Calculated properties

Task: estimate the HSE06 result for Zr<sub>6</sub>Zn<sub>4</sub>InSn (#139).
Answer: mean atomic volume 19.6 Å³/atom

Task: estimate the PET-OMat-S (machine-learned potential) result for ZrTi<sub>3</sub>Au<sub>4</sub>Al<sub>4</sub> (#12).
Answer: Hill-averaged shear modulus G<sub>H</sub> 55.54 GPa, modulus of elasticity (Hill average) 144.4 GPa, highest phonon frequency at q = 0 for the cell used in the calculation 320.3 1/cm, Poisson's ratio (Voigt–Reuss–Hill average) 0.300, polycrystalline P-wave velocity 4.599 km/s and transverse wave speed c<sub>T</sub> in a polycrystalline solid 2.457 km/s

Q: What does r²SCAN give for Sc3Ru2Tl (P4/mmm)?
A: The mean atomic volume is 18.5 Å³/atom.

Q: What does HSE06 give for GaAlNAs (#160)?
A: The density of electronic states g(E) within roughly 0.2 eV on either side of the Fermi level is 0.084 states/eV per atom.

Task: estimate the r²SCAN result for MgAl<sub>2</sub>SnO<sub>6</sub> (#146) ((0001)-plane biaxial strain: +1.5%).
Answer: lattice strain perpendicular to the (0001) planes -0.856 %

Task: estimate the PBEsol on HSE06 bands + spin-orbit coupling result for Y<sub>2</sub>InAlN<sub>4</sub> (#156).
Answer: mean mobility of electrons over crystal directions at 300 K 472.6 cm²/(V s), electron mobility (⊥ c, 300 K) 561.0 cm²/(V s), electron mobility (∥ c, 300 K) 296.0 cm²/(V s), directionally averaged hole mobility at 300 K 17.72 cm²/(V s), hole mobility perpendicular to the c axis at 300 K 26.57 cm²/(V s) and 300 K hole mobility along the crystallographic c axis 0.015 cm²/(V s)

Q: What does PBEsol+DMFT give for Ti2SSe3 (Pm) (-3% uniaxial strain along [100])?
A: The largest long-lived d-shell local moment in the paramagnetic state is 0.059 μB, the instantaneous d-shell moment (maximum over sites) is 1.465 μB and the effective mass enhancement is 1.091.

Task: estimate the HISS result for Na<sub>2</sub>BaSrSb<sub>2</sub> (#115).
Answer: calculated energy band gap 2.03 eV

Q: What does PBEsol give for Ba2Nb2O7 (C2/m) (remark: without LO-TO splitting)?
A: The top zone-centre optical mode is 883 1/cm.

Q: What does AM05 give for β-platinum dioxide?
A: The calculated direct band gap is 0.818 eV.

Task: estimate the HSE06+D3(BJ) result for ScGeTe<sub>3</sub> (#162) (constrained to the ScSiTe<sub>3</sub> lattice).
Answer: minimum optical phonon frequency ω<sub>min</sub> at the Γ point (imaginary modes negative) 60.62 1/cm

Task: estimate the HSE06 result for CdZn3S3Te (P3m1) (at 1 GPa).
Answer: ΔV/V -1.573 %

Task: estimate the optB88-vdW result for Tl<sub>2</sub>CdZnF<sub>6</sub> (#123) (remark: without LO-TO splitting).
Answer: top zone-centre optical mode 505 1/cm

Q: What does PBEsol give for TiRh<sub>7</sub> (#225)?
A: The bulk modulus is 279 GPa.

Task: estimate the PBEsol result for TaRh2Al (P4/mmm).
Answer: Debye temperature from elastic wave velocities 427.9 K

Q: What does r²SCAN give for Si (Ia-3)?
A: The bulk modulus is 93 GPa.
In the lab, Si (Ia-3) shows a bulk modulus of 117 GPa (Si-III (bc8), pressure derivative fixed at 5, compression).

Task: estimate the PBEsol result for Fe<sub>2</sub>Pt (#227).
Answer: mean atomic volume 12.3 Å³/atom

Task: estimate the HSE06 result for In<sub>3</sub>BN<sub>2</sub>P<sub>2</sub> (#115) ((001)-plane biaxial strain: +0.75%).
Answer: density of electronic states g(E) within roughly 0.2 eV on either side of the Fermi level 0.050 states/eV per atom, strain energy per atom 0.959 meV per atom and average of the two in-plane principal stresses (tension taken as positive) 1.242 GPa

Task: estimate the r²SCAN result for CdHgZn2Te4 (I-4).
Answer: minimum optical phonon frequency ω<sub>min</sub> at the Γ point (imaginary modes negative) 33.48 1/cm, lattice thermal conductivity at 300 K, averaged over x, y and z 2.189 W m-1 K-1, lattice contribution to the thermal conductivity normal to the c axis at 300 K 2.264 W m-1 K-1, lattice thermal conductivity κ<sub>L</sub> along c at 300 K 2.041 W m-1 K-1 and lattice thermal conductivity (κ<sub>xx</sub> + κ<sub>yy</sub> + κ<sub>zz</sub>)/3 at 300 K with one isotope per element 2.208 W m-1 K-1

Q: What does PBEsol give for Hf<sub>2</sub>Ti<sub>2</sub>P (#164)?
A: The Hill-averaged shear modulus G<sub>H</sub> is 28.53 GPa, the modulus of elasticity (Hill average) is 79.02 GPa, the C<sub>11</sub> is 142.3 GPa, the C<sub>12</sub> is 112.6 GPa, the C<sub>13</sub> is 83.98 GPa and the C<sub>33</sub> is 181.8 GPa.

Q: What does HISS give for Pd<sub>5</sub>AuAg<sub>2</sub> (#10)?
A: The mean atomic volume is 15.9 Å³/atom.

Q: What does LDA give for NbHfS<sub>4</sub> (#187)?
A: The mean atomic volume is 19.2 Å³/atom.

Q: What does LDA give for wurtzite MgTe (P63mc)?
A: The mean atomic volume is 32.9 Å³/atom.
In experiments on MgTe (P63mc), the volume is 32.42 Å³/atom (diffraction).

Task: estimate the rVV10 result for GaBrI<sub>2</sub> (#8) (remark: without LO-TO splitting).
Answer: top zone-centre optical mode 273 1/cm